Task: estimate the r2SCAN result for TlGeBr3 (R3c).
Answer: average volume per atom 35.8 Å3/atom

Task: estimate the r2SCAN result for Ba3Sc2O5Te (P4/mmm).
Answer: electron band mass 0.61 mₑ

Task: estimate the r2SCAN result for PdBe12 (I4/mmm).
Answer: compression modulus 130 GPa

Task: estimate the r2SCAN, averaged at 300 K result for MgZnSi2O6 (C2/c).
Answer: average hole effective mass 7.93 mₑ

Q: What does PBEsol give for Pd5HgIn4 (R-3m)?
A: The E_f is -0.48 eV atom⁻¹.

Task: estimate the r2SCAN+rVV10 result for SrO (P63/mmc).
Answer: total magnetic moment per atom 0.00 Bohr magnetons per atom

As measured, BiAlSCl4 (I-4) has a volume of 27.54 Å³/atom (diffraction).
Task: estimate the r2SCAN+rVV10 result for BiAlSCl4 (I-4).
Answer: average volume per atom 27.3 Å3/atom

Q: What does r2SCAN give for Na2HfH6 (P-62m)?
A: The D_calc is 4.35 g/cc, the energy relative to competing phases is -121 meV per atom and the cohesive energy (E_coh) is 2.94 eV atom⁻¹.

Task: estimate the r2SCAN result for KAlF4 (P-62m).
Answer: E_f -3.63 eV atom⁻¹

Task: estimate the r2SCAN result for Bi(TeO3)F (P21/m).
Answer: ω_max(Γ) without LO-TO splitting 802 cm^-1, Raman shift of the strongest line from 120 to 400 cm⁻¹ 282 cm^-1, scattering efficiency S of the strongest band at Raman shifts from 120 to 400 cm⁻¹ 161.3 10⁻⁹ per cm and steradian, Raman efficiency summed over all non-longitudinal modes between 120 and 400 cm⁻¹ 593.3 10⁻⁹ per cm and steradian and integrated intensity of the strongest Raman peak between 120 and 400 cm⁻¹ relative to the whole spectrum 11 %

Task: estimate the r2SCAN result for CaMgZr2N4 (I-4m2) (remark: without LO-TO splitting).
Answer: highest Γ-point phonon frequency 560 cm^-1

Q: What does a learned potential, quasi-harmonic to first order, on a structure that the potential relaxed and DFT didn't give for Zr5CuPb3 (P63/mcm)?
A: The average linear thermal expansion coefficient at 300 K (machine-learning potential) is 10.0 ppm/K, the MLIP-predicted mean CLTE, 300 K to 1000 K is 10.2 ppm/K, the MLIP-predicted mode-averaged Gruneisen parameter at T = 300 K is 1.83, the constant-volume temperature derivative of pressure at 300 K from a machine-learned force field is 3.42 MPa/K, the linear thermal expansion coefficient along the a axis at 300 K from a machine-learning potential is 7.7 ppm/K and the coefficient of thermal expansion in the b direction at 300 K calculated with a machine learning interatomic potential is 7.7 ppm/K.